Simulation summary

Calculations on NiGeS3 (P-31m) (on the lattice of SnGeS3) with rev-vdW-DF2 (remark: doubtful) yield a density of states N(E) averaged over approximately EF ± 0.2 eV of 0.725 states/eV per atom.
With r²SCAN, we obtain for Co2 P2 Zr1 (P-3m1) (remark: doubtful: the average over energy may be far from the value at the Fermi level itself, and can even change the other way) a density of states N(E) averaged over approximately EF ± 0.2 eV of 0.791 states/eV per atom.
Calculations on Ir1 P1 Y1 (P-6m2) with vdW-DF3-opt1 yield a density of states N(E) averaged over approximately EF ± 0.2 eV of 0.627 states/eV per atom, a Fermi velocity averaged over the Fermi surface of 4.833 10⁵ m/s, an arithmetic mean of the Voigt and Reuss shear moduli of 50.18 GPa, a VRH-averaged elastic modulus E of 134.9 GPa, an elastic stiffness coefficient c11 of 265.5 GPa and an elastic stiffness coefficient c12 of 174.3 GPa.
With r2SCAN-L, we obtain for hydrogen bromide (Fm-3m) (P = 1.5 GPa) a density of states N(E) averaged over approximately EF ± 0.2 eV of 0.426 states/eV per atom and a Fermi velocity averaged over the Fermi surface of 3.680 10⁵ m/s.
Experimentally, FePd3 (ordered AuCu3 type, Pm-3m) at ambient pressure has an ordered moment of 2.73 μB (for Fe). Calculations on L12 FePd3 (Pm-3m) (at 5 GPa) with r2SCAN-L yield a density of states N(E) averaged over approximately EF ± 0.2 eV of 0.776 states/eV per atom, a spin polarization P close to the Fermi level of -54.89 % and a largest local magnetic moment (spin contribution) of 3.303 μB.
With r²SCAN, we obtain for Co4 Mn3 Pb1 (P4/mmm) (constrained to the Mn3Co4Ge lattice) a density of states N(E) averaged over approximately EF ± 0.2 eV of 0.677 states/eV per atom, a spin polarization P close to the Fermi level of 74.94 % and a largest local magnetic moment (spin contribution) of 3.208 μB.
Calculations on Al2 As2 N1 Sb1 (Imm2) with HSE06 yield a density of states N(E) averaged over approximately EF ± 0.2 eV of 0.220 states/eV per atom.
With r²SCAN, we obtain for Bi1 Ga1 Na1 (C2/m) a density of states N(E) averaged over approximately EF ± 0.2 eV of 0.065 states/eV per atom.
Calculations on N1 W3 (P6322) with r²SCAN yield a density of states N(E) averaged over approximately EF ± 0.2 eV of 0.482 states/eV per atom.
With r²SCAN, we obtain for C2 Cr1 Hf4 Te1 (P-6m2) (constrained to the Hf4AlC2Te lattice) a density of states N(E) averaged over approximately EF ± 0.2 eV of 0.341 states/eV per atom, a spin polarization P close to the Fermi level of 10.67 % and a largest local magnetic moment (spin contribution) of 3.492 μB.
With WC, we obtain for Co3 Ge1 Si1 (Cmcm) ((001) in-plane biaxial strain of -0.8%) a density of states N(E) averaged over approximately EF ± 0.2 eV of 0.590 states/eV per atom, a spin polarization P close to the Fermi level of -8.97 % and a largest local magnetic moment (spin contribution) of 0.550 μB.
Calculations on CaCuO2 (P21/m) with PBEsol+U yield a density of states N(E) averaged over approximately EF ± 0.2 eV of 0.239 states/eV per atom.
With optB86b-vdW, we obtain for La2 Pd4 Si1 Sn3 (P-4m2) a density of states N(E) averaged over approximately EF ± 0.2 eV of 0.566 states/eV per atom.
With LDA, we obtain for Al4Se3S2 (C2/m) a density of states N(E) averaged over approximately EF ± 0.2 eV of 0.220 states/eV per atom.
With LAK, we obtain for C1 N3 Nb2 Ta2 (Cm) (under uniaxial strain of -2% in the [100] direction) a density of states N(E) averaged over approximately EF ± 0.2 eV of 0.308 states/eV per atom.
Calculations on SrCd2Pt (Cmcm) with v2-sregTM yield a density of states N(E) averaged over approximately EF ± 0.2 eV of 0.488 states/eV per atom.
Calculations on Ag1 Au1 Cu8 (P2/m) with vdW-DF3-opt1 yield a density of states N(E) averaged over approximately EF ± 0.2 eV of 0.285 states/eV per atom.
Calculations on Ga1 Ge1 Mn6 (P4/mmm) ((100) in-plane biaxial strain of +2%) with HSEsol yield a density of states N(E) averaged over approximately EF ± 0.2 eV of 0.354 states/eV per atom, a spin polarization P close to the Fermi level of 15.15 % and a largest local magnetic moment (spin contribution) of 4.450 μB.
Calculations on Ag1 Co4 (I4/m) with LDA yield a density of states N(E) averaged over approximately EF ± 0.2 eV of 0.962 states/eV per atom, a spin polarization P close to the Fermi level of -67.79 % and a largest local magnetic moment (spin contribution) of 1.678 μB.
With r²SCAN, we obtain for Zr3Ti3Sn2Ge (P-62m) a density of states N(E) averaged over approximately EF ± 0.2 eV of 0.519 states/eV per atom.
With r²SCAN, we obtain for Cd3 Pb1 Te4 (Pm-3m) (constrained to the Hg3PbTe4 lattice) a density of states N(E) averaged over approximately EF ± 0.2 eV of 0.223 states/eV per atom.
With r²SCAN, we obtain for HfTaV2O6 (R3) (at 5 GPa) a density of states N(E) averaged over approximately EF ± 0.2 eV of 0.332 states/eV per atom, a spin polarization P close to the Fermi level of 98.65 % and a largest local magnetic moment (spin contribution) of 2.374 μB.
With LDA, we obtain for S4 Se2 Sn1 Ta2 (P3m1) a density of states N(E) averaged over approximately EF ± 0.2 eV of 0.711 states/eV per atom.
With GGA-PBEsol, we obtain for C1 Mo2 N3 Zr2 (Imm2) (+1% [010] uniaxial strain, lateral dimensions fixed) a density of states N(E) averaged over approximately EF ± 0.2 eV of 0.431 states/eV per atom, a strain energy per atom of 2.196 meV per atom and an axial stress under uniaxial loading (tensile positive) of 6.491 GPa.